Simulation summary

Compound & Space group & System & Method & Remark & Result & experiment \\
\hline
ZrSnSe$_{4}$ & C2/m & sheet, 4-layer & PBE+D3(BJ) & - & cleavage energy E$_{cl}$ 0.42 J/m2 & - \\
HgP4 & P21/c & (010) surface, 15.6 Å film & LDA & doubtful: it includes the strain energy of another functional's geometry & surface energy σ 0.74 J/m2 & - \\
MgCdZn$_{4}$O$_{6}$ & P3m1 & - & r2SCAN & - & lattice parameter a 3.289 Å; unit-cell parameter c 16.09 Å & - \\
MgSn$_{4}$GeO$_{6}$ & Pmm2 & point defect N$_\text{O}$ (next to 2 Mg), substitution level 1/12 & r2SCAN+rVV10 & - & substitution energy E$_{sub}$ 4.04 eV & - \\
WSSe & R3m & sheet, 3 layers & PBE+D3(BJ) & - & calculated lowest direct band-gap energy E$_{dir}$ 0.731 eV & WSSe (alloy, P63/mmc): optical gap 1.77 eV (1 layer, micro-photoluminescence peak) \\
CdZnTe2 & P3m1 & - & PBEsol & - & average volume per atom 31.0 Å^3/atom & - \\
Cr3S4-type Co$_{3}$Se$_{4}$ & - & - & PBEsol & - & average DOS within approximately ±0.2 eV of the Fermi level 0.790 states/eV per atom; spin polarization near the Fermi level -8.19 %; maximum atom-resolved spin moment 0.138 Bohr magnetons & - \\
PNbS4 & I-4 & (100) surface, 11.3 Å film & HSE06 & doubtful: the cells may differ in a second way, such as a distortion that only some of them made, so their differences needn't come from the stated change & ionisation energy 6.81 eV & - \\
SrZrNb$_{2}$O$_{8}$ & C2 & - & LDA & doubtful: it includes the strain energy of another functional's geometry & formation enthalpy -3.30 eV per atom & - \\
BiSbTe$_{3}$ & C2/m & sheet, number of layers: 1 & PBEsol+D3 & - & average electron effective mass 0.10 m₀ & - \\
SnSSe & C2/m & sheet, 2 layers & LDA & - & cleavage energy E$_{cl}$ 0.22 J/m2 & - \\
In$_{2}$NP(11$\bar{2}$0) surface & P3m1 & 9.7 Å thin film & SCAN & - & CBM depth below vacuum 4.83 eV & - \\
Zr$_{2}$Ni$_{2}$In & P4/mbm & - & PBEsol & - & lattice parameter a 7.117 Å; unit-cell parameter c 3.302 Å; density 8.233 g cm⁻³; mean nearest-neighbor separation 2.630 Å; shortest interatomic distance 2.509 Å & - \\
petedunnite (CaZnSi2O6) & C2/c & - & PBEsol & - & calculated band gap E$_{g}$ 4.17 eV & - \\
LaPdRuSn2 & I-4m2 & (100) surface, 4.5 Å film & PBE & - & mean nearest-neighbor separation 2.589 Å; film thickness t from the outermost nuclear positions 3.832 Å; shortest interatomic distance 2.491 Å & - \\
InTeI & P2$_{1}$/c & - & r2SCAN+D3(BJ) & - & average volume per atom 36.5 Å^3/atom & volume 38.96 Å³/atom (diffraction) \\